InGa2P3 in Imm2 was studied in PBE, where its calculated band gap equals 0.94 eV. Li₂GaInO₄ (lithium gallium indium oxide) in C2/m was studied in PET-OMat-S (machine-learned potential), where its volume equals 10.3 Å³/atom. InB₂N₃ in P3m1 (-2.4% uniaxial strain along [0001]) was studied in PBEsol, where its volume equals 8.6 Å³/atom. Within MACE-MPA-0 (machine-learned potential), Cu₂MnPtS₄ (copper manganese platinum sulfide) in I4̄2m is found to have a shear modulus (Hill average) of 15.08 GPa, a Young's modulus (Hill average) of 42.18 GPa, an elastic constant C11 of 80.66 GPa, an elastic constant C12 of 64.98 GPa, an elastic constant C13 of 64.62 GPa and an elastic constant C33 of 74.72 GPa. Within PBEsol, CaBe₂CS in P3m1 (+3.6% biaxial strain in the (0001) plane, other dimensions held) is found to have a calculated band gap of 1.32 eV. Y2Bi2Se3Te3 in Cm was studied in PBE+D3(BJ), where its electron effective mass equals 0.22 m_e. Within MACE-MPA-0 (machine-learned potential), NiAs-type MoN in P63/mmc (-0.5% uniaxial strain along [0001]) is found to have a lowest optical phonon at the zone centre (negative if imaginary) of 53.47 cm⁻¹. A sheet of Sb2Se3 was studied in HSE06, where its calculated smallest direct gap equals 1.330 eV. Within PBEsol, cubic perovskite SrWO₃ (on the lattice of BaWO3) is found to have a density of states within about 0.2 eV of the Fermi level of 0.341 states/eV per atom, a shear modulus (Hill average) of 73.13 GPa, a Young's modulus (Hill average) of 192.9 GPa, an elastic constant C11 of 352.8 GPa, an elastic constant C12 of 89.81 GPa and an elastic constant C44 of 48.31 GPa. Li2BiPF12 in P-1 was studied in PET-MAD-S 1.6 (machine-learned potential) (remark: without LO-TO splitting), where its highest zone-center phonon equals 849 cm-1. Within EAM (force field), B2 PtTi is found to have a volume of 16.7 Å³/atom. Experimentally, it has a volume of 16.26 Å³/atom (diffraction). Nb3W2Si3 in P63/mcm was studied in MACE-MPA-0 (machine-learned potential), where its volume equals 15.6 Å³/atom. Within SevenNet-l3i5 (machine-learned potential), Ge₂HfSnO₆ in P4/mmm is found to have a lowest optical phonon at the zone centre (negative if imaginary) of -273.8 cm⁻¹. Within vdW-DF-cx, intermetallic LaPd₅ in P6/mmm is found to have a density of states within about 0.2 eV of the Fermi level of 0.830 states/eV per atom. BaAl₂HfO₆ (barium aluminum hafnium oxide) in I4̄2m was studied in revPBE, where its electron effective mass equals 1.68 m_e. AlBNP in P6̄m2 (on the lattice of GaBNP) was studied in r²SCAN+D3(BJ), where its mean distance to the nearest neighbour equals 1.841 Å and its mean distance from the Al site to its 3 nearest neighbours equals 1.841 Å. Sn₄S₇Se in Pm (-1.5% uniaxial strain along [100]) was studied in r²SCAN+rVV10, where its calculated smallest direct gap equals 1.083 eV. Within HSE06, half-Heusler TiPtSn in F-43m is found to have a calculated band gap of 1.38 eV. Cd₇ZnSe₈ (cadmium zinc selenide) in P3m1 was studied in PET-OMat-S (machine-learned potential), where its lowest optical phonon at the zone centre (negative if imaginary) equals 17.93 cm⁻¹. Within PBE+D3, AgCuO (silver copper oxide) in Cmme (+3.6% uniaxial strain along [001]) is found to have an energy relative to the unstrained cell of 0.475 meV/atom and a uniaxial stress, positive in tension of 0.359 GPa. Within r2SCAN, CoNi2Si6 in Immm (at 5 GPa) is found to have a volume of 12.4 Å³/atom. PbCdS₂O₆ in Pm was studied in revPBE, where its electron effective mass equals 1.05 m_e. fcc Ba was studied in PBEsol+D3(BJ), where its density of states within about 0.4 eV of the Fermi level equals 1.621 states/eV per atom, its shear modulus (Hill average) equals 5.82 GPa, its Young's modulus (Hill average) equals 14.15 GPa, its energy relative to the bcc structure equals 13.77 meV/atom and its Poisson's ratio (Hill average) equals 0.216. When Ba (Im-3m) is measured, the shear modulus is 4.91 GPa. When Ba (bcc, Im-3m) is measured, the Young's modulus is 12.4 GPa and the Poisson's ratio is 0.28. TaSbF in P3m1 was studied in PBE+rVV10L, where its density of states within about 0.2 eV of the Fermi level equals 0.366 states/eV per atom and its mean Fermi velocity equals 5.945 10⁵ m/s.